Calculated properties

Compound	Space group	Case	Theory	Theoretical Eg [eV]	observed
ordered Sc0.5Al0.5N	P-3m1	-	PBE0	2.01	-
In3GaAl2N6	P3m1	12% unlike-species pairs, P3m1 ordering	HSE06@PBE	1.39	-
CoPtGeSi	Pm	-	LDA (VWN)	0.00	-
ordered Ba0.5Ca0.5TiO3	Pmm2	+4.5% strain applied along the [010] axis	HSE03	3.00	-
GaAl3O6	R3	-	HSE06@PBE	6.31	GaAl3O6 (alloy, R-3c): band gap 7.88 eV (film, XPS energy-loss onset)
TiHfCN	P4/mmm	-1% biaxial strain in the (001) plane	PBE	0.00	-
RbKS3	Cmc21	ε = +3% along [001], all other strain components zero	WC	1.26	-
Ga2PSb	R3m	on the lattice of In2PSb	r2SCAN+D3(BJ)	0.00	-
1T-HfS2	P-3m1	-	GW (G0W0@LDA)	1.87	band gap 1.99 eV (1T, CdI2-type, 300 K, optical absorption)
Zn3Ge2	P4/mbm	at 4 GPa	PBE	0.00	-
cubic PbHfO3	Pm-3m	-	PBEsol	2.38	PbHfO3 (perovskite, Pbam): band gap 3.4 eV (optical measurement)
In2PAs	Cm	-0.8% biaxial strain in the (001) plane	LDA	0.00	-
NbAu	P4/mmm	-	PBEsol	0.00	-
arsenic selenide	C2/m	-	HSE06@PBE	0.97	As2Se3 (amorphous): optical gap 1.8 eV (300 K, optical absorption)
Cu3In2AlO6	C2/m	-	PBE0	2.67	-
tantala	Cmmm	(001) in-plane biaxial strain of -1.5%	HSE06@PBE	3.96	Ta2O5 (phase not stated): band gap 4.0 eV (n-type)
ordered Sn0.75Ge0.25O2	Cm	-	PBE	1.14	-
4H-silicon carbide	-	(0001) in-plane biaxial strain of -0.75%	GW (G0W0@PBE)	3.01	unstrained SiC (4H, P63mc): band gap 3.2 eV (scanning tunnelling spectroscopy)
rutile hafnia	P42/mnm	ε = +3% along [110], all other strain components zero	PBEsol	3.78	unstrained HfO2 (amorphous): band gap 5.7 eV (electron energy loss spectroscopy)
Na2AuInP2	P-4m2	constrained to the Na2AgInP2 lattice	PBE	0.00	-
Na3BiO4	Cmmm	(001) plane strained biaxially by -2.4%, remaining dimensions unchanged	PBE	0.86	unstrained Na3BiO4 (monoclinic, P2/c): band gap 2.61 eV (powder)
Mg2TiSiO6	R3	under 3 GPa	LDA	3.35	-
Ge2SbGaTe5	P3m1	(0001) in-plane biaxial strain of -4.5%	PBE	0.00	-
TaNb5P6	R32	at 3 GPa	BLYP	0.00	-